Calculated properties

GGA-PBEsol gives Ti3IrCo2 (P-3m1, no. 164) (+3% uniaxial strain along [1-100], other dimensions held) a magnetic moment of 0.40 μB/atom.
SOGGA predicts that BaLa2MnS5 (I4/mcm, no. 140) (spins ferromagnetic) has a magnetic moment of 0.56 μB/atom.
OFR2 gives HfFeNi6 (P4/mmm, no. 123) (+1% uniaxial strain along [001]) a magnetic moment of 0.61 μB/atom.
GGA-PBEsol gives RbCo2Se2 (I4/mmm, no. 139) a magnetic moment of 0.35 μB/atom.
r²SCAN predicts that Mn3Co13 (Cmm2, no. 35) has a magnetic moment of 1.87 μB/atom.
revPBE0 predicts that EuI3O9 (P21/c) has a magnetic moment of 0.46 μB/atom.
SOGGA predicts that IrNi5CuAg (Immm, no. 71) has a magnetic moment of 0.17 μB/atom.
HSE gives LiGaMn2O6 (R3) (spins ferromagnetic) a magnetic moment of 0.60 μB/atom.
WC predicts that Ni2Pt (P-3m1) has a magnetic moment of 0.52 μB/atom.
HSE predicts that Fe7Ni2 (P-31m, no. 162) has a magnetic moment of 2.54 μB/atom.
r²SCANh predicts that HoSCl (Pmmn, no. 59) (at 8 GPa) has a magnetic moment of 1.33 μB/atom.
In the lab, unstrained Co0.25Pt0.75 (Pm-3m) shows a saturation moment per atom of 0.7 μB. LDA (VWN) predicts that L12-ordered CoPt3 (-0.5% uniaxial strain along [001]) has a magnetic moment of 0.68 μB/atom.
r²SCAN predicts that Mn2FePtNi8 (Cm, no. 8) (-0.8% biaxial strain in the (100) plane) has a magnetic moment of 1.36 μB/atom.
DFT-LDA predicts that LiMnAs (P4/nmm, no. 129) (remark: not the ground state) has a magnetic moment of 0.49 μB/atom.
r²SCAN gives SrNiSb2O6 (R3, no. 146) (on the lattice of SrPdSb2O6) a magnetic moment of 0.20 μB/atom.
r²SCAN predicts that HfTa2VO8 (C222, no. 21) has a magnetic moment of 0.23 μB/atom.
TM gives CrAu5 (Cmmm, no. 65) (-3.6% uniaxial strain along [010]) a magnetic moment of 0.70 μB/atom.
optPBE-vdW gives BaCrF6 (Fm-3m, no. 225) (spins parallel) a magnetic moment of 0.25 μB/atom.
WC gives MnCo (Pm-3m, no. 221) a magnetic moment of 2.00 μB/atom.
GGA-PBEsol predicts that CrRh2Se4 (C2/m, no. 12) (spins parallel) has a magnetic moment of 0.40 μB/atom.
r²SCAN+SOC gives CrCoPd6 (P4/mmm, no. 123) (remark: not the ground state) a magnetic moment of 0.79 μB/atom.
DFT-LDA predicts that TaPdNi2 (P4/mmm) (on the lattice of TaFeNi2) has a magnetic moment of 0.00 μB/atom.
optB86b-vdW predicts that InMnVH6 (P312, no. 149) has a magnetic moment of 0.11 μB/atom.
HISS gives Cs2NiBr5 (P4/mmm, no. 123) a magnetic moment of 0.00 μB/atom.
r²SCAN predicts that Sc2CrMnCSi2 (Cm, no. 8) (Cm order with 33% unlike pairs) (remark: doubtful) has a magnetic moment of 0.19 μB/atom.
GGA-PBEsol gives FePd3Ni2 (Cmmm, no. 65) a magnetic moment of 0.92 μB/atom.
GGA-PBEsol gives TaTiCo10 (Pmmm, no. 47) a magnetic moment of 0.82 μB/atom.
SCAN+rVV10 predicts that TiNiPb (F-43m, no. 216) (on the lattice of TiPtPb) has a magnetic moment of 0.00 μB/atom.
GGA-PBEsol predicts that Ni3CuIn2 (P3m1, no. 156) (on the lattice of Au3CuIn2) (remark: doubtful: a control may not isolate what it is meant to, or may not be quite as described) has a magnetic moment of 0.05 μB/atom.
HSE gives Cu2CoSiTe4 (I-42m, no. 121) (remark: not the ground state) a magnetic moment of 0.37 μB/atom.
HISS gives Co3Ag3Cu (Cm, no. 8) a magnetic moment of 0.91 μB/atom.
GGA-PBEsol predicts that Mn5SeTe4 (I-4m2, no. 119) (on the lattice of Cd5SeTe4) has a magnetic moment of 2.50 μB/atom.